Within DFT-r2SCAN, Ge1 Mn1 Rh1 in #46 is found to have a root-mean-square band velocity at EF of 3.16 10⁵ m/s, an ωp,a of 3.22 eV, an intraband plasma frequency for b-axis polarisation of 2.09 eV and an ωp (E ∥ c) of 2.30 eV. A gallium-on-hafnium substitution in Hf1 Pb1 S3 in #62 was studied in r²SCAN, against HSE06's band edges (remark: relaxed again to a volume 9% larger than its try's), where its donor level below the CBM equals 1.56 eV, its depth ΔE of the deepest defect level from the closer of Ec and Ev equals 0.60 eV and its ionisation energy of the Ga acceptor (EA − E_VBM) equals 0.60 eV. Rb1 Se3 Tl1 in #36 was studied in DFT-r2SCAN, where its formation energy equals -0.62 eV/atom. Within DFT-r2SCAN, Br2 I1 Tb1 in #12 is found to have an effective mass of electrons of 0.87 mₑ. CsGaS3 in P21/c was studied in r²SCAN+rVV10, where its formation energy equals -1.01 eV/atom. Within DFT-r2SCAN, N7 O1 Ti8 in #225 is found to have a γ (most stable face and termination) of 1.36 J m-2 and a work function Φ for the most stable facet and termination of 2.52 eV. Within r²SCAN+rVV10, Cd2 P2 Se6 in #148 is found to have a compression modulus of 28 GPa. Within vdW-DF-cx, Bi3 Se4 in #166 is found to have a cell volume per atom of 28.3 Å³ per atom. In experiments on it, the volume is 29.67 Å³/atom (diffraction).